crystal	symmetry	case	theory	remark	result	experiment
stannite SnZnCu2Se4	-	lithium replacing tin, on 1 of 4 sublattice sites	PBEsol	doubtful: the moment doesn't fit the electron count, so bands are partly filled on this k-mesh	total spin moment m_s of the cell 0.526 μ_B; maximum atom-resolved spin moment 0.027 μ_B	-
Pt2Zr2Mg	P4/mbm	neutral zirconium-site vacancy, 30 atoms per supercell	HSE06	-	electronic DOS in a window of about ±0.4 eV centered on the Fermi energy 0.578 states/eV per atom	-
alpha-PbO2-type SnO2	Pbcn	manganese replacing tin, dopant: Mn, 25%	MVS	-	calculated largest energy gap near the Fermi level 1.485 eV; calculated E_LUMO − E_HOMO 1.485 eV	SnO2 (Pbcn): band gap 3.74 eV (film, optical transmission)
HgMgTe2	I-42d	-	rVV10	-	calculated lowest direct band-gap energy E_dir 0.640 eV	-
Zn5MgO6	P2	-	r2SCAN	-	cell parameter a 4.561 Å; lattice constant b 4.558 Å; c lattice constant 7.212 Å	-
Ga2AuPt2	P4/mbm	-	HSE06	-	calculated electronic band gap 0.00 eV	-
Fe3Ta2La	P4/mmm	-	PET-OMat-S (machine-learned potential)	-	enthalpy of formation -0.01 eV/atom	-
Gd3MgO	R-3m	zinc replacing magnesium, on 1 of 6 sublattice sites	PBEsol	-	ΔE_sub -0.25 eV	-
InPt2Sr2(010) surface	C2/c	5.9 Å thick layer	vdW-DF2	-	electronic DOS in a window of about ±0.2 eV centered on the Fermi energy 0.498 states/eV per atom	-
AlCo7	Fm-3m	neutral aluminum antisite on the cobalt site (next to 12 Co), 32 atoms per supercell	r2SCAN	-	average outward breathing displacement of the defect's nearest neighbours 0.027 Å; maximum host-atom displacement 0.027 Å	-
GaFeMnCr	F-43m	neutral chromium antisite on the manganese site, 32 atoms per supercell	PBEsol	-	average outward breathing displacement of the defect's nearest neighbours 0.006 Å; maximum host-atom displacement 0.017 Å	-
Au8Ir(110) surface	I4/mmm	18.2 Å thick layer	LDA	doubtful: it includes the strain energy of another functional's geometry	specific surface energy 1.66 J m-2	-
BiSBr	P2_1/m	neutral sulfur-site vacancy, 24 atoms per supercell	RS-DDH	-	calculated largest energy gap near the Fermi level 2.000 eV; calculated E_LUMO − E_HOMO 2.000 eV	undoped BiSBr (Pnma): optical gap 1.96 eV (optical absorption)
AlPtCoTi	I-4m2	-	r2SCAN	-	polycrystalline shear modulus in the Voigt-Reuss-Hill approximation 86.78 GPa; aggregate Young's modulus Y (VRH) 228.2 GPa; elastic constant C11 269.4 GPa; elastic constant C12 172.2 GPa; elastic constant C13 164.6 GPa; elastic constant C33 308.6 GPa	-
2Ha-TaSe2	-	germanium replacing tantalum, on 1 of 8 sublattice sites	LDA	doubtful: the cells may differ in a second way, such as a distortion that only some of them made, so their differences needn't come from the stated change	electronic DOS in a window of about ±0.4 eV centered on the Fermi energy 0.648 states/eV per atom	-
CsO2Cl(100) surface	Cmcm	6.5 Å thick layer	HSE06	-	calculated electronic band gap 4.34 eV	-
TaTlRbSBr5	Imm2	-	vdW-DF3-opt2	doubtful: it includes the strain energy of another functional's geometry	formation energy referenced to the I4mm phases of Tl2TaSBr5 and Rb2TaSBr5 0.767 meV per atom	-
HfPtGe	Pnma	Sn substituting for Ge, 1 in 8	r2SCAN	-	ΔE_sub 1.12 eV	-
Hf5Co4Pd	P4/mmm	neutral Pd-on-Hf antisite (site 1 of 3), 40-atom cell	r2SCAN	doubtful	total spin moment m_s of the cell 12.74 μ_B	-
GaInMo2O8	Imm2	-	PBEsol+DMFT	-	long-time d-shell moment in the paramagnet (maximum over sites) 1.377 μ_B; maximum instantaneous local moment of a d shell 1.962 μ_B	-
Ir2V6Ti3Zr	R3m	-	r2SCAN	-	enthalpy of formation -0.45 eV/atom	-
In3Hg2Li3Se8	P-4	-	r2SCAN	-	bulk modulus B 37 GPa	-
Bi2Sb2S3Te3	-	isolated sheet	HISS	-	calculated largest energy gap near the Fermi level 1.269 eV; calculated E_LUMO − E_HOMO 1.269 eV	-
PdPt8(110) surface	I4/mmm	5.9 Å thick layer	HSE06	-	calculated electronic band gap 0.00 eV	-
Au2YLaGe2	Imm2	-	HSE06	doubtful: it includes the strain energy of another functional's geometry	enthalpy of formation -0.92 eV/atom	-
Ni12Co5FeMn2	Pm	-	HSE06	-	calculated electronic band gap 0.00 eV	-
CuAg9(110) surface	P4/mmm	8.1 Å thick layer	r2SCAN	-	⟨d_NN⟩ 2.784 Å; distance between the top and bottom atomic planes of the slab 6.135 Å; closest atom–atom distance 2.564 Å	-
PdIrLa2(110) surface	P4/mmm	5.0 Å thick layer	BLYP	doubtful: it includes the strain energy of another functional's geometry	specific surface energy 0.60 J m-2	-
MnPd2Ga	I4/mmm	(100) surface, 4.0 Å film	PBEsol	-	specific surface energy 1.64 J m-2	-
Ga3InTeSe3	P3m1	iodine replacing selenium (site 2 of 3), on 1 of 12 sublattice sites	LDA	doubtful: it includes the strain energy of another functional's geometry	ΔE_sub 0.69 eV	-
Au3Ba6AsP2	Immm	-	AM05	doubtful	m_e* 0.13 m_e	-
Mo2WO6(001) surface	P4_2/mnm	8.1 Å thick layer	HSE06	-	E_vac − E_F 3.17 eV	-